Within PET-OMAD-S (machine-learned potential), TlV₂S₂ (I4/mmm, No. 139) (remark: without LO-TO splitting) is found to have a highest zone-center phonon of 426 cm⁻¹. Within r²SCAN, Ir2RhPt (P4mm) (remark: without LO-TO splitting) is found to have a highest zone-center phonon of 216 cm⁻¹. Within PBEsol, Cu₂AgRh (P4/mmm, No. 123) (on the lattice of NiAgCu2) (remark: without LO-TO splitting) is found to have a highest zone-center phonon of 281 cm⁻¹. In the lab, BaSnO3 (cubic perovskite, Pm-3m) shows a highest zone-centre phonon of 723 cm⁻¹ (single crystal, LO3 mode, flux-grown, far-IR spectroscopy). Within PBE, cubic perovskite barium metastannate (at 5 GPa) (remark: without LO-TO splitting) is found to have a highest zone-center phonon of 627 cm⁻¹. AgMo3 (Pm-3m) was studied in PET-OMAD-S (machine-learned potential) (remark: without LO-TO splitting), where its highest zone-center phonon equals 237 cm⁻¹. IrRu₅ (R32, No. 155) was studied in PBEsol (remark: without LO-TO splitting), where its highest zone-center phonon equals 262 cm⁻¹. As measured, unstrained ZrC (Fm-3m) has a zone-centre TO phonon of 13 THz (zone-centre optical mode, TO and LO not distinguished). rock-salt ZrC (Fm-3m) (+3% biaxial strain in the (001) plane, other dimensions held) was studied in PET-OMAD-S (machine-learned potential) (remark: without LO-TO splitting), where its highest zone-center phonon equals 411 cm⁻¹. Within PET-MAD-S 1.6 (machine-learned potential), Nb₂VCN₂ (I4/mmm, No. 139) (remark: without LO-TO splitting) is found to have a highest zone-center phonon of 787 cm⁻¹. HfTiC₂ (I4₁/amd, No. 141) was studied in r²SCAN (remark: without LO-TO splitting), where its highest zone-center phonon equals 635 cm⁻¹. L12 Cu₃Pd (Pm3̄m, No. 221) (+1.6% biaxial strain in the (001) plane) was studied in CHGNet 0.3.0 (machine-learned potential) (remark: without LO-TO splitting), where its highest zone-center phonon equals 191 cm⁻¹. Measurements on CuInO2 (3-layer polytype, R-3m) find a highest zone-centre phonon of 678 cm⁻¹ (powder, Raman). 2H-copper indium oxide (P6₃/mmc, No. 194) was studied in PET-OMAD-S (machine-learned potential) (remark: without LO-TO splitting), where its highest zone-center phonon equals 705 cm⁻¹. Within PBEsol, LaPb3 (Pm-3m) (at 8 GPa) (remark: without LO-TO splitting) is found to have a highest zone-center phonon of 146 cm⁻¹. Within PBEsol, AlGaAs₂ (P3m1, No. 156) (at 8 GPa) (remark: without LO-TO splitting) is found to have a highest zone-center phonon of 396 cm⁻¹. ZnMgO₂ (R3m, No. 160) (+1.5% biaxial strain in the (0001) plane) was studied in PBEsol (remark: without LO-TO splitting), where its highest zone-center phonon equals 532 cm⁻¹. Within PBEsol, gamma-titanium monoaluminide (P4/mmm, No. 123) (remark: without LO-TO splitting) is found to have a highest zone-center phonon of 307 cm⁻¹. TaTiC (P3m1) was studied in PET-OMAD-S (machine-learned potential) (remark: without LO-TO splitting), where its highest zone-center phonon equals 649 cm⁻¹. Experimentally, KBr (Fm-3m) has a highest zone-centre phonon of 115 cm⁻¹ (film, far-infrared transmission). Within PET-OMAD-S (machine-learned potential), rock-salt potassium bromide (remark: without LO-TO splitting) is found to have a highest zone-center phonon of 109 cm⁻¹. Measurements on unstrained GaP (F-43m) find a highest zone-centre phonon of 366 cm⁻¹ (300 K, infrared reflectivity). zinc-blende gallium monophosphide (-0.75% biaxial strain in the (001) plane) was studied in PBEsol (remark: without LO-TO splitting), where its highest zone-center phonon equals 361 cm⁻¹. Within LDA, RhO2 (P42/mnm) (on the lattice of IrO2) (remark: without LO-TO splitting) is found to have a highest zone-center phonon of 755 cm⁻¹. potassium lanthanum sulfide (KLaS₂) (R3̄m, No. 166) (at 4.5 GPa) was studied in PBEsol (remark: without LO-TO splitting), where its highest zone-center phonon equals 258 cm⁻¹. In experiments on NaF (Fm-3m), the highest zone-centre phonon is 250.5 cm⁻¹. Within PET-OMAD-S (machine-learned potential), rock-salt sodium fluoride (remark: without LO-TO splitting) is found to have a highest zone-center phonon of 236 cm⁻¹. Within PBEsol, B2 ruthenium monoaluminide (Pm3̄m, No. 221) (+1.6% biaxial strain in the (001) plane) (remark: without LO-TO splitting) is found to have a highest zone-center phonon of 312 cm⁻¹. anti-CdCl2-type dicesium oxide (at 4.5 GPa) was studied in PBEsol (remark: without LO-TO splitting), where its highest zone-center phonon equals 314 cm⁻¹. When Sn (alpha (diamond cubic), Fd-3m) is measured, the highest zone-centre phonon is 196.7 cm⁻¹ (film, 300 K, Raman mapping). Within GFN1-xTB (tight binding), alpha-Sn (Fd-3m) (remark: without LO-TO splitting) is found to have a highest zone-center phonon of 213 cm⁻¹. Within PBEsol, Al₂ScInN₄ (R3̄m, No. 166) (remark: without LO-TO splitting) is found to have a highest zone-center phonon of 721 cm⁻¹. As measured, BAs (zinc blende, F-43m) has a highest zone-centre phonon of 698 cm⁻¹ (single crystal, 294 K, Raman spectroscopy). Within PBE, w-boron monoarsenide (remark: without LO-TO splitting) is found to have a highest zone-center phonon of 685 cm⁻¹. NiAs-type CuSn (P6₃/mmc, No. 194) (at 6 GPa) was studied in SevenNet-l3i5 (machine-learned potential) (remark: without LO-TO splitting), where its highest zone-center phonon equals 229 cm⁻¹. Within PET-OMAD-S (machine-learned potential), L12 Pt₃Y (Pm3̄m, No. 221) (+2% biaxial strain in the (001) plane) (remark: without LO-TO splitting) is found to have a highest zone-center phonon of 197 cm⁻¹. Within PBEsol, In₂IrLi (Fm3̄m, No. 225) (remark: without LO-TO splitting) is found to have a highest zone-center phonon of 330 cm⁻¹. Within PBEsol, ZnCdTe₂ (R3m, No. 160) (remark: without LO-TO splitting) is found to have a highest zone-center phonon of 176 cm⁻¹. Within PBE, Mg₃NF₃ (Pm3̄m, No. 221) (-1.2% biaxial strain in the (111) plane) (remark: without LO-TO splitting) is found to have a highest zone-center phonon of 581 cm⁻¹. GaIn₂Sb₃ (I4̄m2, No. 119) was studied in PET-OMAD-S (machine-learned potential) (remark: without LO-TO splitting), where its highest zone-center phonon equals 198 cm⁻¹.